Simulation summary

Formula & Symmetry & Case & experiment & Functional & Remark & Result \\
\hline
MnCo7 & P4/mmm & - & - & r2SCAN meta-GGA & - & density of states within about 0.2 eV of the Fermi energy 0.686 states/eV per atom; spin polarisation near the Fermi level -52.63 %; largest atomic spin magnetic moment 3.027 μB \\
DyTiFe$_{5}$Co$_{6}$ & Imm2, orthorhombic & - & - & GGA-PBE & - & a 4.665 Å; lattice parameter b 8.440 Å; length of lattice vector c 8.379 Å \\
GaTe & - & sheet, +2% uniaxial strain in its plane, at right angles to a shortest lattice vector & - & PET-MAD-S 1.6+D3(BJ) (machine-learned potential) & without LO-TO splitting & maximum zone-center phonon frequency (no LO-TO splitting) 290 1/cm \\
In5AlP5As & P3m1 & +2.4% uniaxial strain along [1-100] & - & r2SCAN meta-GGA & - & V/N 25.5 Å³/atom \\
hexagonal-diamond Ge & P6$_{3}$/mmc, hexagonal & [11-20]–[0001] shear strain: +1.2% & unstrained Ge (4-layer polytype, P63/mmc): highest zone-centre phonon = 299 cm⁻¹ (powder, Raman) & r2SCAN meta-GGA & without LO-TO splitting & maximum zone-center phonon frequency (no LO-TO splitting) 300 1/cm \\
Y$_{2}$ZrO$_{5}$ & Pnma, orthorhombic & +3% [001] uniaxial strain, lateral dimensions fixed & - & GGA-PBEsol & - & m$_{e}$* 0.55 m_e \\
Bi$_{3}$O$_{4}$ & - & ultrathin sheet & - & GGA-PBE & - & work function Φ 4.48 eV \\
SbY$_{3}$O$_{6}$ & R3, rhombohedral & - & - & SevenNet-l3i5+D3(BJ) (machine-learned potential) & - & C$_{44}$ 45.10 GPa; Poisson's ratio (Hill) 0.319; isotropic aggregate V$_{P}$ 5.282 km/s; polycrystalline transverse sound velocity 2.722 km/s; Debye temperature from elastic constants 369.4 K \\
Hf$_{2}$TiN$_{3}$ & P-3m1, trigonal & (0001) biaxial strain, ε$_{∥}$ = +4.5%, ε$_{⊥}$ = 0 & - & GGA-PBE & - & avg. NN distance r$_{NN}$ 2.278 Å; d$_{min}$(N–first shell) 2.262 Å; longest N–X distance (X = first-shell neighbor) 2.342 Å \\
PbCdSe$_{2}$ & Cm, monoclinic & - & - & DFT-LDA & doubtful & V/N 25.0 Å³/atom \\
Cu2CdTiTe4 & I-42m & - & - & GGA-PBEsol & doubtful: the gap is so narrow that the bands may be inverted & m$_{e}$* 0.71 m_e \\
WTiSe$_{4}$ & P-6m2, hexagonal & - & - & DFT-LDA & doubtful & density of states within about 0.2 eV of the Fermi energy 0.233 states/eV per atom \\